Simulation summary

We ran GFN1-xTB (tight binding) on Al6P5As (Pmm2, no. 25) and found that its bulk modulus B0 is 70 GPa. When PbZrO2Se (P4/mmm, no. 123) is calculated with PBEsol, the bulk modulus B0 is 111 GPa. When elemental iron (Fe) (Fm-3m, no. 225) is calculated with PBEsol (remark: doubtful), the bulk modulus B0 is 278 GPa. Experimentally, Fe (Im-3m) has a bulk modulus of 173 GPa (single crystal, from single-crystal elastic constants). When MgGeN2 (P3m1) is calculated with PET-MAD-S 1.6+D3(BJ) (machine-learned potential), the bulk modulus B0 is 140 GPa. We ran EAM (force field) on Pd2Pt3 (I4/mmm, no. 139) and found that its bulk modulus B0 is 257 GPa. When SnSi7 (P-43m, no. 215) (at the lattice parameters of GeSi7) is calculated with GFN1-xTB (tight binding), the bulk modulus B0 is 100 GPa. We ran PET-OMAD-S (machine-learned potential) on ZnPbSe2 (R-3m, no. 166) and found that its bulk modulus B0 is 62 GPa. We ran SevenNet-0 (machine-learned potential) on Ba2SrHf3O9 (P4/mmm) and found that its bulk modulus B0 is 164 GPa. When Al4AsP3 (P-43m, no. 215) is calculated with PBE, the bulk modulus B0 is 79 GPa. When RuCuAl (F-43m, no. 216) is calculated with PET-OMat-S (machine-learned potential), the bulk modulus B0 is 149 GPa. We ran PBE on face-centered cubic gold and found that its bulk modulus B0 is 143 GPa. In the lab, it shows a bulk modulus of 171 GPa (fcc, 298 K, from elastic constants). When diindium trisulfide (In2S3) (R-3m, no. 166) is calculated with PBE+D3(BJ), the bulk modulus B0 is 42 GPa. As measured, In2S3 (I41/amd) has a bulk modulus of 63 GPa (powder, high-pressure X-ray diffraction). When IrNiSi2 (Pmn2_1, no. 31) is calculated with MACE-MPA-0 (machine-learned potential), the bulk modulus B0 is 191 GPa. When LaAgBiSb (P4/nmm, no. 129) is calculated with PBE, the bulk modulus B0 is 58 GPa. We ran optB88-vdW on YGa3 (Pm-3m, no. 221) (at the lattice parameters of YAl3) and found that its bulk modulus B0 is 69 GPa. When TiMo5N6 (C2/m, no. 12) is calculated with PET-OMAD-S (machine-learned potential), the bulk modulus B0 is 331 GPa. We ran PET-OMAD-S (machine-learned potential) on FeSi-type ruthenium monosilicide (P2_13, no. 198) and found that its bulk modulus B0 is 203 GPa. We ran MACE-MPA-0 (machine-learned potential) on HfTaNb2C4 (Cmmm) and found that its bulk modulus B0 is 332 GPa. We ran PET-OMat-S (machine-learned potential) on Ni3Ag3Sn2 (Pm, no. 6) and found that its bulk modulus B0 is 109 GPa. We ran PBE on GaAlSb2 (P-4m2) and found that its bulk modulus B0 is 48 GPa. When wurtzite cadmium monoxide is calculated with PBEsol, the bulk modulus B0 is 104 GPa. In experiments on CdO (Fm-3m), the bulk modulus is 140 GPa. We ran MACE-MPA-0+D3(BJ) (machine-learned potential) on In4TeSeS2 (P3m1) and found that its bulk modulus B0 is 24 GPa. We ran PBEsol on B2 YZn (Pm-3m, no. 221) and found that its bulk modulus B0 is 66 GPa. When it is measured, the bulk modulus is 62 GPa. When cubic zirconium(III) nitride is calculated with PET-OMAD-S (machine-learned potential), the bulk modulus B0 is 241 GPa. Experimentally, ZrN (Fm-3m) has a bulk modulus of 216 GPa (single crystal, from measured single-crystal elastic constants).